First-principles data

monoclinic ScIrO<sub>4</sub> in P2<sub>1</sub>/c, (001) face, d<sub>slab</sub> = 10.5 Å / optPBE-vdW / calculated energy band gap 0.00 eV
monoclinic cobalt metaborate in C2/c, Ga atom occupying a Co lattice site (Ga<sub>Co</sub>), 12.5% Ga doping / HISS (remark: not the ground state; doubtful) / calculated maximum gap around the Fermi energy 1.471 eV
cubic Y<sub>4</sub>Se<sub>3</sub>S in Pm-3m / MS1 / near-Fermi-level density of states (DOS, window half-width ≈ 0.4 eV) 0.484 states/eV per atom
orthorhombic SnSi<sub>4</sub>C<sub>3</sub>Ge<sub>2</sub> in Imm2, two-dimensional crystal, 2-layer stack / LDA (remark: doubtful: differences from other cells or methods may come from unequal k-meshes, smearings or other settings) / near-Fermi-level density of states (DOS, window half-width ≈ 0.2 eV) 0.170 states/eV per atom
monoclinic In<sub>5</sub>Sn<sub>2</sub>Bi<sub>4</sub> in P2/m, neutral Bi-on-In antisite (Bi<sub>In</sub>) (site 2 of 3), 33 atoms per supercell, pure elements as reference / r²SCAN (remark: doubtful: it includes the strain energy of another functional's geometry) / E<sub>form</sub> 0.30 eV
Ca2MnRe3O16 in Cm / rVV10 (remark: doubtful) / harmonic average of the effective mass of holes over crystal directions 4.268 m_0
triclinic W<sub>2</sub>Sn<sub>2</sub>Te<sub>3</sub>S<sub>5</sub> in P1 / LDA (remark: doubtful: it includes the strain energy of another functional's geometry) / E<sub>mix</sub> (ref. WSnTe<sub>4</sub> and WSnS<sub>4</sub>, both Cm) 9.820 meV per atom
orthorhombic Nb<sub>4</sub>CoNi<sub>5</sub>Al<sub>2</sub> in Amm2 / HSE06 (remark: doubtful: the cell and its end members may not have kept one structure) / E<sub>mix</sub> (ref. Nb<sub>2</sub>Co<sub>3</sub>Al and Nb<sub>2</sub>Ni<sub>3</sub>Al, both P63/mmc) -5.567 meV per atom
tetragonal AuAg<sub>2</sub>GeSe<sub>4</sub> in I-4, Sb atom occupying an Ag lattice site (Sb<sub>Ag</sub>) (site 2 of 2), 1/8 substitution / OFR2 / near-Fermi-level density of states (DOS, window half-width ≈ 0.4 eV) 0.449 states/eV per atom
monoclinic rubidium hexaiodostannate in P2<sub>1</sub>/c / r²SCAN / V/N 44.4 Å³/atom [experiment: Rb2SnI6 (Fm-3m): volume = 43.36 Å³/atom (diffraction)]
BaAgBiS3 in P21/m, (100) surface, 8.2 Å film / r²SCAN+D3(BJ)-ATM / calculated smallest direct gap 0.396 eV
YPt5Ga2 in Fmmm / r²SCAN / V/N 16.0 Å³/atom
triclinic ordered Ag₂CdSiSe₀.₅S₀.₅Te₃ in P1 / HSE06 / mean nearest-neighbor distance d<sub>NN</sub>(Se) 2.337 Å
MgV2O2F8 in C2/m, sheet, 3 layers / HSE06+D3(BJ) / electron affinity 5.70 eV
NaLiZnSe₂ (110) surface in C2/m, 3.8 Å film / HSE06 / calculated energy band gap 3.54 eV
Sc5Co in C2/m / PBEsol+DMFT / calculated energy band gap 0.00 eV
triclinic Fe<sub>2</sub>As<sub>2</sub>TeSe in P-1 / r²SCAN (remark: doubtful) / effective mass of electrons 1.97 m_0
monoclinic PdAu<sub>4</sub>In in C2/m, (100) face, d<sub>slab</sub> = 4.3 Å / HSE06 / calculated energy band gap 0.00 eV
tetragonal CaPtN in P4<sub>2</sub>/mmc, neutral Ca vacancy defect (Vac<sub>Ca</sub>), 24 atoms per supercell, pure elements as reference / HSE06 (remark: doubtful: it includes the strain energy of another functional's geometry) / E<sub>form</sub> 3.83 eV
tetragonal BaPt<sub>2</sub>As in I-42d, (110) face, d<sub>slab</sub> = 5.5 Å / r²SCAN / WF 3.86 eV
orthorhombic K<sub>2</sub>CuPbN<sub>6</sub>O<sub>12</sub> in Fmmm, neutral K vacancy defect (Vac<sub>K</sub>), 44-atom simulation cell / r²SCAN / near-Fermi-level density of states (DOS, window half-width ≈ 0.4 eV) 0.111 states/eV per atom / near-E<sub>F</sub> spin polarization -79.61 % / net spin magnetization integrated over the cell 3 μB / largest local magnetic moment (spin contribution) 0.634 μB
monoclinic TaNb<sub>3</sub>Se<sub>3</sub>S<sub>3</sub> in Pm / WC (remark: doubtful: it includes the strain energy of another functional's geometry) / E<sub>mix</sub> (ref. Nb<sub>4</sub>Se<sub>3</sub>S<sub>3</sub> and Ta<sub>4</sub>Se<sub>3</sub>S<sub>3</sub>, both Pm) -3.819 meV per atom
scheelite SrWO4 in I41/a, (101) surface, 14.8 Å film / HLE16 / calculated smallest direct gap 4.446 eV
DyIr₂Si₂ (100) surface in I4/mmm, 4.0 Å film / GGA-PBEsol / WF 4.45 eV